GaBAsSb [I2$_1$2$_1$2$_1$, No. 24] | MS-PBEl | hole mass (harmonic mean over directions): 0.157 m_e
CuMgAs [P6$_3$mc, No. 186] | DFT (PBEsol) | density of states within about 0.2 eV of the Fermi level: 0.094 states/eV per atom | shear modulus (Hill average): 23.66 GPa | Young's modulus (Hill average): 63.00 GPa | elastic constant C11: 150.9 GPa | elastic constant C12: 44.68 GPa | elastic constant C13: 27.89 GPa
KCaBr$_3$ [Cmcm, No. 63], (001) biaxial strain, ε$_∥$ = -2.25%, ε$_⊥$ = 0 | HSE06 hybrid DFT | mean distance to the nearest neighbour: 2.956 Å | shortest distance from Ca to its first shell of neighbours: 2.871 Å | longest distance from Ca to its first shell of neighbours: 2.896 Å
Li2BaSiS4 [I-42m], on the lattice of Li2RaSiS4 | r2SCAN meta-GGA | mean distance to the nearest neighbour: 2.384 Å | mean distance from the Ba site to its 8 nearest neighbours: 3.298 Å
Sr2SiO4 [I4/mmm] | RS-DDH+SOC | calculated band gap: 6.81 eV
Fe3CoB2 [Fmm2] | DFT (PBEsol) | bulk modulus: 274 GPa
ordered Mg$_{0.6}$Zn$_{0.4}$O [C2/m, No. 12], (010) in-plane biaxial strain of +0.75% | HSE06 hybrid DFT | volume: 9.6 Å³/atom
Ir$_3$Si$_2$Al [P4/mmm, No. 123] | PET-OMAD-S (machine-learned potential) | volume: 13.3 Å³/atom
CaF$_2$ [Fm$\bar{3}$m, No. 225], (110) biaxial strain, ε$_∥$ = +3%, ε$_⊥$ = 0 | revPBE0 | calculated smallest direct gap: 10.29 eV [observed: unstrained CaF2 (Fm-3m): smallest direct gap = 12.1 eV (far-UV reflectance)]
KSmSe$_2$ [R$\bar{3}$m, No. 166], at 1 GPa | SCAN+rVV10 | magnetic moment: 1.25 μB/atom
SrLi$_2$SiTe$_4$ [I$\bar{4}$2m, No. 121], (001) in-plane biaxial strain of +2.4% | HSE06 hybrid DFT | calculated smallest direct gap: 1.346 eV | energy relative to the unstrained cell: 4.845 meV/atom | mean in-plane stress, positive in tension: 1.055 GPa
Sr$_2$AuO$_2$Br [R$\bar{3}$m, No. 166] | r2SCANh | calculated smallest direct gap: 3.679 eV
Pb$_2$CaSbBr$_2$Cl [P4/mmm, No. 123] | r2SCAN meta-GGA | lattice constant a: 6.177 Å | lattice constant c: 6.292 Å | density: 5.336 g/cm³ | mean distance to the nearest neighbour: 3.089 Å
TiMoSi$_2$C$_4$ [P3m1, No. 156], at 4 GPa | DFT (PBEsol) | density of states within about 0.2 eV of the Fermi level: 0.273 states/eV per atom
Ta$_4$CoSi [I422, No. 97], -0.8% uniaxial deformation along [110] | SG4 | density of states within about 0.2 eV of the Fermi level: 0.882 states/eV per atom | energy relative to the unstrained cell: 0.955 meV/atom | uniaxial stress, positive in tension: -2.531 GPa
KNaPbHgCl6 [R3] | DFT (PBEsol) | mean electronic relative permittivity: 3.898 | long-wavelength refractive index (mean over directions): 1.974
MgZn6In [P-6m2] | HSE06 hybrid DFT | formation energy: 0.04 eV/atom
RuB [Immm] | optB88-vdW (remark: doubtful: it includes the strain energy of another functional's geometry) | energy relative to the P-6m2 structure: 24.43 meV/atom
YHfIr2 [P4/mmm] | r2SCAN+SOC | density of states within about 0.4 eV of the Fermi level: 0.593 states/eV per atom
LaSF [R$\bar{3}$m, No. 166] | DFT (PBEsol) | formation energy: -3.04 eV/atom
ordered Sc$_{0.5}$Al$_{0.5}$N [P3m1, No. 156], -2.25% uniaxial deformation along [11$\bar{2}$0] | DFT (PBEsol) | energy relative to the unstrained cell: 3.541 meV/atom | uniaxial stress, positive in tension: -4.145 GPa
NbCoSi [F-43m], +1.5% uniaxial strain along [111] | rSCAN | energy relative to the unstrained cell: 2.791 meV/atom | uniaxial stress, positive in tension: 4.264 GPa
NiCu$_4$ [I4/m, No. 87] | r2SCAN+rVV10 | volume: 11.0 Å³/atom
D022 TaPt$_3$ | HSE06 hybrid DFT (remark: without LO-TO splitting) | highest zone-center phonon: 175 cm-1
MoGeO$_2$ [R$\bar{3}$m, No. 166] | HSE06 hybrid DFT | mean Fermi velocity: 7.421 10⁵ m/s | shear modulus (Hill average): 90.90 GPa | Young's modulus (Hill average): 229.9 GPa | elastic constant C11: 320.4 GPa | elastic constant C12: 121.6 GPa | elastic constant C13: 38.71 GPa
InAlAsBi [P$\bar{4}$m2, No. 115] | DFT (PBEsol) | lowest optical phonon at the zone centre (negative if imaginary): 24.39 cm⁻¹ | mean lattice thermal conductivity at 300 K: 4.260 W/(m K) | lattice thermal conductivity across the c axis at 300 K: 5.275 W/(m K) | mean lattice thermal conductivity at 300 K with a single isotope of each element: 4.262 W/(m K)
Pt$_2$NiCuAl$_2$ [R3m, No. 160] | r2SCAN+rVV10 | formation energy: -0.40 eV/atom
Pt$_3$TeS$_2$Se$_3$ [Cm, No. 8] | DFT (PBEsol) (remark: doubtful: it includes the strain energy of another functional's geometry) | formation energy: -0.37 eV/atom
YIn6GaN8 [P3m1] | PET-OMAD-S (machine-learned potential) | lowest optical phonon at the zone centre (negative if imaginary): 25.82 cm⁻¹ | mean lattice thermal conductivity at 300 K: 31.37 W/(m K) | lattice thermal conductivity across the c axis at 300 K: 38.48 W/(m K) | lattice thermal conductivity along the c axis at 300 K: 17.14 W/(m K) | mean lattice thermal conductivity at 300 K with a single isotope of each element: 31.65 W/(m K)
CaSrSTe [R3m, No. 160] | optB88-vdW | electron effective mass: 0.42 m_e
YGaH6 [R-3m], +2% biaxial strain in the (0001) plane, other dimensions held | PET-OMAD-S (machine-learned potential) | energy relative to the unstrained cell: 3.580 meV/atom | mean in-plane stress, positive in tension: 3.484 GPa
RhCu [Pm$\bar{3}$m, No. 221] | HSE12 | magnetic moment: 0.63 μB/atom